Calculated properties

crystal & symmetry & system & theory & remark & result & experiment \\
\hline
In$_5$GaP$_3$Sb$_3$ & Pmm2, No. 25 & - & LAK & - & calculated band gap E$_g$ 0.35 eV & - \\
LaCu2BiO2Te2 & Cmm2 & Cmm2 order & SOGGA & doubtful: it includes the strain energy of another functional's geometry & formation energy from the elements -1.23 eV per atom & - \\
Sr2NiPtO6 & P-3m1 & on the lattice of Ba2NiPtO6 & mBEEF & - & conduction-band effective mass 1.61 m₀ & - \\
SrMoPO$_2$ & P4/mmm, No. 123 & - & PET-OMAD-S (machine-learned potential) & without LO-TO splitting & highest Γ-point phonon frequency 468 1/cm & - \\
Ti$_4$CoCu$_8$Al$_3$ & P4/mmm, No. 123 & (001) in-plane biaxial strain of +1.6% & HSE06 & - & calculated band gap E$_g$ 0.00 eV & - \\
LaRuVSi2 & I-4m2 & - & r2SCAN+SOC & - & net spin moment 0.17 μB per atom & - \\
L12 CrPd$_3$ & Pm$\bar{3}$m, No. 221 & +1.6% biaxial strain parallel to (001), zero out-of-plane strain & MACE-MPA-0 (machine-learned potential) & - & strain energy 7.693 meV atom⁻¹; average in-plane stress (tensile positive) 4.860 GPa & - \\
C40 TiSi$_2$ & - & (10$\bar{1}$0) in-plane biaxial strain of -1% & r2SCAN & - & average volume per atom 13.7 A^3/atom & unstrained TiSi2 (Fddd): volume 14.14 Å³/atom (diffraction) \\
V$_2$Se$_3$SH$_2$ & R3m, No. 160 & - & RPA@r2SCAN & - & formation energy from the elements -0.58 eV per atom & - \\
HfZrPt$_2$Pd$_4$ & P4/mmm, No. 123 & - & PBEsol & - & formation energy from the elements -0.95 eV per atom & - \\
β-SnSe & Cmcm, No. 63 & +2% strain applied along the [001] axis & HSE06@PBE & - & calculated lowest direct bandgap 0.736 eV & unstrained SnSe (orthorhombic, Pnma): smallest direct gap 1.2 eV (300 K) \\
WMo5N3 & P3m1 & +3% biaxial strain in the (0001) plane & PET-MAD-S 1.6 (machine-learned potential) & - & average volume per atom 12.4 A^3/atom & - \\
RuFe2ZnC & P4/mmm & - & mBEEF & - & formation energy from the elements 0.07 eV per atom & - \\
Hf$_6$Co$_4$Cu$_5$Au & Amm2, No. 38 & - & PET-MAD-S 1.6 (machine-learned potential) & - & average volume per atom 15.4 A^3/atom & - \\
α-UCdO$_4$ & - & - & r2SCAN & - & average volume per atom 12.6 A^3/atom & UCdO4 (Cmmm): volume 14.09 Å³/atom (diffraction) \\
Cs$_2$AgSnBr$_5$Cl & I4mm, No. 107 & - & PET-OMAD-S (machine-learned potential) & - & incompressibility 28 GPa & - \\
Fe$_3$CoPtNi$_7$ & Pmmm, No. 47 & - & PBEsol & - & longitudinal sound speed in the polycrystalline material 6.026 km s⁻¹; polycrystalline transverse sound velocity 3.296 km s⁻¹; θ$_D$^el 491.0 K & - \\
CrMn₂AuN & P4/mmm, no. 123 & - & PET-OMat-S (machine-learned potential) & - & formation energy from the elements -0.25 eV per atom & - \\
Mg$_4$STe$_3$ & P3m1, No. 156 & - & r2SCAN & - & θ$_D$^el 217.2 K & - \\
Nb$_3$TaCo$_4$ & P4/mmm, No. 123 & - & WC & - & net spin moment 0.83 μB per atom & - \\
ScBiO4 & Cmmm & - & MN12-SX & - & calculated lowest direct bandgap 2.170 eV; median ħω of optical transitions 8.552 eV & - \\
Cd$_4$Cu$_2$S$_5$O & C2/m, No. 12 & under 5 GPa pressure & PBEsol & - & longest S bond length in the first coordination shell 2.256 Å; volume change -5.672 % & - \\
FeSn$_5$ & I4/mcm, No. 140 & - & LDA & - & calculated band gap E$_g$ 0.00 eV & - \\
SrLaRu$_2$Ge$_2$ & P4mm, No. 99 & - & HSE06 & - & average volume per atom 22.9 A^3/atom & - \\